Simulation summary

Ag2HgGeSe4 (I-4) was studied in DFT-HSE06, where its theoretical band gap equals 0.79 eV.
Within HSE06, on the structure from r²SCAN+U, GdO6SbTi (P312) is found to have an electronic permittivity of 4.05.
Within DFT-r2SCAN, the (20-25) surface of Mn12Ge5 (R32) is found to have a surface energy of 1.35 J/m2.
Within DFT-r2SCAN, a (102)-oriented surface of O3TeZn4 (I-42m) is found to have a surface energy of 0.35 J/m2.
Within G0W0 from r²SCAN, Mg3ZnTe4 (P-43m) is found to have a theoretical band gap by G0W0 to which the spectrum is moved of 3.49 eV and a theoretical band gap by G0W0 of 3.49 eV.
Within Boltzmann equation in r²SCAN, CaMg2Sb2 (P-3m1) is found to have a share of the lattice thermal conductivity that is tunnelling between modes at 300 K by the Boltzmann equation in r2SCAN of 1.23 %, a ratio of the best direction's lattice thermal conductivity to the worst's at 300 K by the Boltzmann equation in r2SCAN of 1.16, a lattice thermal conductivity in its worst direction at 300 K by the Boltzmann equation in r2SCAN of 4.80 W/(m K), a mean width of the phonons, as a share of their frequency, in r2SCAN at 300 K of 1.4 % and a mean lattice thermal conductivity at 300 K by the Boltzmann equation in r2SCAN of 5.29 W/(m K). In experiments on CaMg2Sb2 (P-3m1), the thermal conductivity is 4.55 W/(m K) (polycrystal, 295 K, laser flash).
Within Boltzmann equation in PBEsol, GeO8Zr3 (I-42m) (temperature: 300) is found to have a mean lattice thermal conductivity at 300 K by the Boltzmann equation in PBEsol of 4.33 W/(m K), a lattice thermal conductivity in its worst direction at 300 K by the Boltzmann equation in PBEsol of 3.72 W/(m K), a ratio of the best direction's lattice thermal conductivity to the worst's at 300 K by the Boltzmann equation in PBEsol of 1.25, a mean width of the phonons, as a share of their frequency, at 300 K by the Boltzmann equation in PBEsol of 2.43 % and a share of the lattice thermal conductivity that is tunnelling between modes at 300 K by the Boltzmann equation in PBEsol of 11.32 %.
Within DFT-PBEsol, CFe2Si2Y2 (C2/m) is found to have a shear modulus of 87 GPa and a Young's modulus of 217 GPa.
BaBi2OSr3 (I4mm) was studied in perturbation theory (r²SCAN), where its electronic permittivity, as AMSET was given it equals 8.2.
Within Boltzmann equation in PET-MAD, on a structure that the potential relaxed and DFT didn't, OSTi (P213) (temperature: 300) is found to have a mean lattice thermal conductivity at 300 K by the Boltzmann equation in a learned potential of 6.59 W/(m K), a lattice thermal conductivity in its best direction at 300 K by the Boltzmann equation in a learned potential of 6.59 W/(m K), a lattice thermal conductivity in its worst direction at 300 K by the Boltzmann equation in a learned potential of 6.59 W/(m K), a ratio of the best direction's lattice thermal conductivity to the worst's at 300 K by the Boltzmann equation in a learned potential of 1.00, a mean lattice thermal conductivity with one isotope of each element at 300 K by the Boltzmann equation in a learned potential of 6.65 W/(m K) and a mean width of the phonons, as a share of their frequency, at 300 K by the Boltzmann equation in a learned potential of 1.44 %.
Within Boltzmann equation in PET-MAD, on a structure that the potential relaxed and DFT didn't, O4Y2 (C2/m) (temperature: 300) is found to have a mean lattice thermal conductivity at 300 K by the Boltzmann equation in a learned potential of 17.06 W/(m K), a lattice thermal conductivity in its best direction at 300 K by the Boltzmann equation in a learned potential of 18.71 W/(m K), a lattice thermal conductivity in its worst direction at 300 K by the Boltzmann equation in a learned potential of 14.43 W/(m K), a ratio of the best direction's lattice thermal conductivity to the worst's at 300 K by the Boltzmann equation in a learned potential of 1.30, a mean lattice thermal conductivity with one isotope of each element at 300 K by the Boltzmann equation in a learned potential of 17.07 W/(m K) and a mean width of the phonons, as a share of their frequency, at 300 K by the Boltzmann equation in a learned potential of 1.20 %.
Within DFT-r2SCAN, a (111)-oriented surface of lithium cesium chromate (CsLiCrO4) (F-43m) (no spin) (remark: may be polar) is found to have a surface energy of 0.46 J/m2.
The (10-13) surface of GdHfB4 (P6/mmm) was studied in DFT-r2SCAN, where its surface energy equals 2.55 J/m2.
Pd2Au (Immm) was studied in DFT-r2SCAN, where its volume equals 15.8 Å³/atom.
Within DFT-HSE06, K2O11Sb4 (C2/m) is found to have a volume of 15.6 Å³/atom.
Within DFT-r2SCAN, the (10-12) surface of hP12-WB2 (P63/mmc) is found to have a surface energy of 2.44 J/m2.
Within DFT-r2SCAN, AlN2Y3 (P63/mmc) is found to have a net magnetic moment of 0.00 μB/atom.
The (103) surface of BeCdGe2Sb4 (I-4) was studied in DFT-r2SCAN, where its surface energy equals 0.59 J/m2.
Within DFT-HSE06, Ga2GeTe (I-42d) is found to have a theoretical least direct gap of 1.03 eV and a theoretical band gap with spin-orbit coupling of 0.85 eV.
P3RbZn4 (P4/mmm) was studied in DFT-HSE06, where its theoretical least direct gap equals 0.95 eV, its density equals 4.32 g/cm³ and its energy above competing phases equals -19 meV/atom.
Within DFT-HSE06, As4CdGa4Se (R3m) is found to have a theoretical band gap of 1.06 eV.
Within DFT-HSE06, HgMg3Te4 (P-43m) (temperature: 300) is found to have a lattice thermal conductivity along c at 300 K by the Boltzmann equation in HSE06 of 3.03 W/(m K).
Within PBEsol, with independent particles, AuHf (Pm-3m) (gap: HSE06, wavelength: 365, period: 100, width: 30, height: 150) is found to have a film's refractive index n at 365 nm of 2.50 and a film's extinction coefficient k at 365 nm of 1.55.
Within DFT-HSE06, lanthanum yttriate (LaYO3) (Ibca) is found to have a theoretical least direct gap of 5.24 eV, a theoretical band gap with spin-orbit coupling of 5.22 eV, a density of 5.55 g/cm³ and an energy above competing phases of 32 meV/atom.